Meep, on r²SCAN+rVV10 with the gap of HSE06 gives chalcopyrite LiGaTe2 a wire grid polarizer contrast ratio at 248 nm of 59.4 dB and a 248 nm transmittance as a wire-grid polarizer of 41 %. r²SCAN predicts that pyrochlore Gd2Sn2O7 (111) (remark: may be polar) has a surface energy γ of 1.66 J/m^2. r²SCAN+rVV10 gives KYTe2 (No. 166) a volumetric mass density of 4.54 g/cm3, an energy relative to competing phases of -161 meV per atom and a cohesive energy (E_coh) of 4.22 eV/atom. Boltzmann equation in r²SCAN+U predicts that PtVO4 (No. 109) (temperature: 300, grain: 50) has a mean relative phonon linewidth at room temperature (BTE, r2SCAN+U) of 0.97 % and a relative contribution of phonon coherences to the lattice thermal conductivity at room temperature (BTE, r2SCAN+U) of 1.95 %. r²SCAN gives Tm5Lu3O12 (R-3) a ΔE_f of -3.96 eV/atom. r²SCAN+rVV10 predicts that the (211) surface of Zr6PbTe (Pm-3) has a surface energy γ of 1.48 J/m^2. HSE predicts that Tl2HgS2 (No. 58) has a calculated direct gap E_g^dir of 1.94 eV. r²SCAN+rVV10 predicts that Na4Li7CuP4 (No. 215) has a V/N of 14.6 Å3/atom. r²SCAN predicts that Be3Si6H8F6 (No. 5) has a calculated band gap of 2.76 eV. r²SCAN predicts that V3Cr3Ge2 (No. 230) has a modulus of rigidity (G) of 123 GPa and a Young's modulus of elasticity of 283 GPa. G0W0 from r²SCAN (with r²SCAN's spin-orbit coupling added) predicts that Ca2Ta2O7 (Imma) has a calculated min. direct gap (G0W0, incl. SOC) of 5.57 eV and a calculated difference between the direct and fundamental band gaps (G0W0+SOC) of 0.24 eV. r²SCAN+rVV10 predicts that (NO)(PF6) (No. 2) has an incompressibility of 26 GPa. r²SCAN predicts that Sr3La2O5 (No. 139) has a variation of reflectance R with polarisation at 633 nm of 4 points, an avg. imaginary dielectric constant from band-to-band transitions (800–2500 nm) of 8.0, an average C_abs/V of a small sphere in water (λ = 700–1350 nm) of 24.2 μm² per μm³ and an average C_abs/V of a small sphere in water (λ = 400–700 nm) of 21.8 μm² per μm³. Ziman's formula (on r²SCAN's electron-phonon coupling, with PBEsol's spin-orbit correction) predicts that TlPt3O6 (Cmmm) (spin-orbit: if heavy) has a (1/ρ)(dρ/dT) of the phonon-limited resistivity at room temperature in r2SCAN with any SOC correction of 0.371 % per K. r²SCAN gives OsIrAlSi3 (No. 41) an electronic contribution to the dielectric constant from r2SCAN of 16.77. r²SCAN gives Sc3GeSe2 (No. 71) a photon-energy span of the hyperbolic band of 0.00 eV, a chroma C* of 1, a color coordinate L* of 68, a colour coordinate a* of 1, a yellowness (b*) of 0.0 and a minimum plasma frequency over polarization directions of 3.79 eV. r²SCAN predicts that Ni3In2Ga (No. 187) has a ΔE_f of -0.27 eV/atom. r²SCAN+U predicts that La2Gd2Cu2TiO10 (No. 14) has a maximum atomic magnetic moment μ_max of 6.84 Bohr magnetons, a spontaneous magnetization of 0.00 T and an energy change from FM to the most stable non-FM ordering of -78 meV per magnetic atom. r²SCAN predicts that Dy2MgTiO6 (No. 6) has a V/N of 12.8 Å3/atom. r²SCAN gives the (103) surface of Ta2W3Si10 (I4/mmm) a workfunction of 4.94 eV. r²SCAN+U gives KNiO2 (C2/m) a V/N of 11.8 Å3/atom. isotropic Eliashberg theory in r²SCAN predicts that ScZrC2 (No. 166) (spin-orbit: if heavy) has a superconducting transition temperature from isotropic Eliashberg theory of 1.8 K. r²SCAN+rVV10 predicts that Zn2(BF4)As (C2) has a ΔE_f of -2.08 eV/atom. HSE predicts that Si2TeS (No. 4) has a calculated direct gap E_g^dir of 1.26 eV. r²SCAN+rVV10 predicts that CsPaI6 (No. 166) has a lowest optic-mode frequency ω_opt,min of -19 cm^-1 and a maximum phonon frequency ω_max at Γ (with NAC) of 185 cm^-1. r²SCAN predicts that Cr2N (P21/c) has a V/N of 10.5 Å3/atom. Measurements on Cr2N (P-31m) find a volume of 9.97 Å³/atom (diffraction). HSE predicts that LiCuO (No. 139) has a calculated band gap of 2.29 eV. r²SCAN+rVV10 predicts that OsW2Te4 (No. 2) (temperature: 300) has a κ_ph ∥ c (300 K, BTE, r2SCAN) of 6.40 W m⁻¹ K⁻¹. r²SCAN gives In9O8 (111) (No. 225) a surface energy γ of 0.53 J/m^2. r²SCAN+rVV10 gives BaBe8As2P4 (No. 71) a V/N of 15.2 Å3/atom. HSE06 with spin-orbit coupling gives PbSe (No. 166) a HSE06+SOC band gap of 0.16 eV, an E_inv (HSE06, negative for inverted bands) of -0.18 eV and a topological gap (HSE06) of 0.16 eV. r²SCAN gives GeSi7O16 (No. 152) a Λ at κ_cum/κ_L = 0.5 (r2SCAN phonon BTE, 300 K) of 27.5 nm and a proportion of heat-carrying phonon scattering due to four-phonon interactions in an r2SCAN BTE calculation at room temperature of 32.2 %.